DFT results

Crystal & Space group & Method & Remark & Volume per atom [Å3/atom] & lab value \\
\hline
orthorhombic As$_{2}$O$_{5}$ & - & BEEF-vdW & - & 12.8 & volume 12.07 Å³/atom (diffraction) \\
AuCu3-type UAl$_{3}$ & - & r²SCAN & - & 19.6 & volume 19.23 Å³/atom (diffraction) \\
BaLa$_{2}$ZnO$_{5}$ & I4/mcm & DFT-LDA & - & 14.5 & volume 15.37 Å³/atom (diffraction) \\
TlHgCl$_{3}$ & Pnma & revPBE+D3 & D3 may have made this false & 30.8 & - \\
La$_{4}$FeSb$_{2}$Se$_{10}$ & Pbcm & PBE0 & - & 25.6 & volume 25.19 Å³/atom (293 K, diffraction) \\
Ba$_{4}$Ge$_{3}$S$_{9}$Cl$_{2}$ & P6$_{3}$ & optB88-vdW & - & 28.1 & volume 27.96 Å³/atom (293 K, diffraction) \\
CaGeO3 perovskite & Pnma & BEEF-vdW & - & 10.9 & volume 10.32 Å³/atom (diffraction) \\
rhombohedral KIO$_{3}$ & - & r2SCANh & - & 17.8 & KIO3 (P1): volume 17.78 Å³/atom (diffraction) \\
Nb$_{2}$CAs MAX phase & - & r2SCAN+D4 & - & 14.3 & - \\
W$_{18}$O$_{49}$ & P2/m & HSEsol & - & 12.9 & volume 13.13 Å³/atom (diffraction) \\
C40 TaSi2 & P6422 & OFR2 & - & 14.3 & volume 14.47 Å³/atom (diffraction) \\
Cs$_{2}$Ba$_{3}$(P$_{2}$O$_{7}$)$_{2}$ & P2$_{1}$2$_{1}$2$_{1}$ & r2SCAN0 & - & 17.6 & volume 17.60 Å³/atom (296 K, diffraction) \\
Cs3Bi2Br9 & P-3m1 & r2SCANh & - & 39.6 & volume 38.79 Å³/atom (diffraction) \\
ScRh$_{3}$ & Pm$\bar{3}$m & r2SCAN0 & - & 14.5 & volume 14.93 Å³/atom (diffraction) \\
α-NiS & - & HSE & - & 14.6 & volume 13.71 Å³/atom (300 K, diffraction) \\
L12 Ni$_{3}$Si & - & vdW-DF2 & - & 11.6 & - \\
Ni2B & I4/mcm & BEEF-vdW & - & 8.9 & volume 8.82 Å³/atom (diffraction) \\
beta-Ge3N4 & P63/m & PBE+D3 & - & 12.5 & - \\
kotoite-type Ni$_{3}$(BO$_{3}$)$_{2}$ & - & r2SCAN+D4 & - & 9.0 & volume 9.07 Å³/atom (diffraction) \\
β-LiAl & - & revPBE & - & 16.4 & - \\
YB4 & P4/mbm & PET-OMat (a learned potential that was trained on PBE), at its own relaxed structure and not DFT's & - & 10.1 & volume 10.16 Å³/atom (diffraction) \\
NbMn2 & P63/mmc & vdW-DF2 & - & 14.0 & - \\
ZrIrSn & P-62c & optB86b-vdW & - & 19.1 & ZrIrSn (P-62m): volume 18.88 Å³/atom (diffraction) \\
α-Ti$_{2}$O$_{3}$ & - & GGA-PBEsol & - & 10.2 & volume 10.44 Å³/atom (diffraction) \\